compound	space group	system	method	remark	calculated band gap [eV]	experiment
BaIn2O4	R-3m	[1-100], [11-20] shear strain component = +1.8%	r²SCAN+rVV10	-	1.41	unstrained BaIn2O4 (monoclinic, P21/c): band gap 2.8 eV (powder, diffuse reflectance)
Y3GaO6	Cmc2_1	under biaxial strain of +2% in the (001) plane	HSEsol	-	5.08	unstrained Y3GaO6 (Cmc21): band gap 5.49 eV (powder, UV-visible absorption)
Pt4S3Se3Te2	Cm	-	r²SCAN+D3(BJ)	-	0.00	-
Fe6GaTl	P4/mmm	(001) biaxial strain, ε_∥ = +1.5%, ε_⊥ = 0	HSE	-	0.00	-
Ba3Ca3CdAu4	Cm	-	DFT-LDA	-	0.00	-
LuCuO2	R-3m	-	HSE	-	3.86	-
GeH3Cl	Cmc2_1	(001) biaxial strain, ε_∥ = +2%, ε_⊥ = 0	r²SCAN+rVV10	-	5.24	-
Sc4IrAg2Zn	R-3m	P = 8 GPa	GGA-PBEsol	-	0.00	-
ScBiIn2O6	P-6m2	-	r²SCAN	-	1.45	-
C12H10Cl2ZnN2O4	P-1	+1.5% uniaxial strain along [100]	MS1	-	2.86	-
Y4AuHg	P4/mmm	cell parameters taken from Y4AuZn	SCAN+rVV10	-	0.00	-
Zr2FeAl3	P6_3/mmc	-	SOGGA11	not the ground state	0.00	-
MnIr2	Cmcm	-	LDA (VWN)	not the ground state; doubtful	0.00	-
ordered Cd0.375Hg0.625O	P1	P = 8 GPa	HSE12s	-	1.64	-
Sn2ZrS3Te3	P3m1	under uniaxial strain of +0.8% in the [11-20] direction	rev-vdW-DF2	-	0.00	-
Na3TeF	Pm-3m	(001) biaxial strain, ε_∥ = +1.5%, ε_⊥ = 0	HSE	-	2.92	-
ScCu5	F-43m	-	r²SCAN-L	-	0.00	-
Lu3IrO6	R-3	-	MS1	-	2.45	-
RbNCO	R3m	-	GW (G₀W₀@r²SCAN)	-	7.55	-
ordered AlP0.5As0.5	P1	-	HSE	-	2.01	-
Sc2Ir3In2	R3m	-	HSE	-	0.00	-
HfSn3Se8	P-3m1	cell parameters taken from VSn3Se8	HSE06+D3(BJ)	-	0.53	-
scheelite-type YVO4	-	-4.5% strain along [001], no Poisson relaxation	DD-RSH-CAM	-	5.74	unstrained YVO4 (zircon, I41/amd): band gap 3.8 eV (single crystal, optical absorption and reflectance)
LuAlH6	R-3m	P = 4 GPa	HSE	-	3.10	-
Hf5BSn3	P6_3/mcm	-	GGA-PBEsol	-	0.00	-
BaInP	P63/mmc	-	rev-vdW-DF2	-	0.00	-
Ba3Cu2P4	C2/m	-	HISS	-	0.00	-
Sc3Pd2Hg	P4/mmm	cell parameters taken from Sc3Cu2Hg	HSE	-	0.00	-
PbZrO3	P2_1/m	-	GGA-PBEsol	-	2.74	-
CaFeRhP2	F222	I-4m2 ordering	HSEsol	-	0.00	-
Mg2LaTaO6	R-3	+3% strain along [11-20], no Poisson relaxation	AM05	-	4.13	-
Mn3Co4Pt	P-4m2	-	GGA-PBEsol	doubtful	0.00	-